1. As2Te3 (C2/m, monoclinic), two-dimensional crystal, 3 layers: PBE+D3(BJ) conduction band minimum below the vacuum level 4.2 eV
2. beta-Ga2O3 (C2/m, monoclinic), (1 0 0) slab, 17.9 Å film: GGA-PBE conduction band minimum below the vacuum level 4.8 eV; vs lab value: electron affinity = 4 eV (single crystal, (100) face, photoemission spectroscopy)
3. AlGaSeS, two-dimensional crystal: r²SCAN (remark: doubtful) conduction band minimum below the vacuum level 3.7 eV
4. Hf2Se3S, two-dimensional crystal: LDA conduction band minimum below the vacuum level 5.3 eV
5. BiSbSe2Te (R3m, rhombohedral), two-dimensional crystal, 2 layers: r2SCAN+D3(BJ) (remark: doubtful) conduction band minimum below the vacuum level 4.7 eV
6. AlN, two-dimensional crystal: HSEsol conduction band minimum below the vacuum level 2.2 eV
7. InGa2N3 (Cmc2_1, orthorhombic), (1 0 0) slab, 9.9 Å film: PBE+D3(BJ) conduction band minimum below the vacuum level 4.8 eV
8. MgZnO2 (P3m1), (11-20) surface, 8.2 Å film: GGA-PBEsol conduction band minimum below the vacuum level 3.6 eV
9. Pb2SSe (Pmn2_1, orthorhombic), (1 0 0) slab, 6.4 Å film: HSE conduction band minimum below the vacuum level 3.7 eV
10. CuGaSSe (Cc, monoclinic), (0 1 0) slab, 3.8 Å film: GGA-PBEsol conduction band minimum below the vacuum level 3.7 eV
11. TaSi3C4 (P3m1), (11-20) surface, 6.3 Å film: r²SCAN conduction band minimum below the vacuum level 4.1 eV
12. GaAlNP (R3m, rhombohedral), (11-20) slab, 10.3 Å film: r²SCAN conduction band minimum below the vacuum level 4.2 eV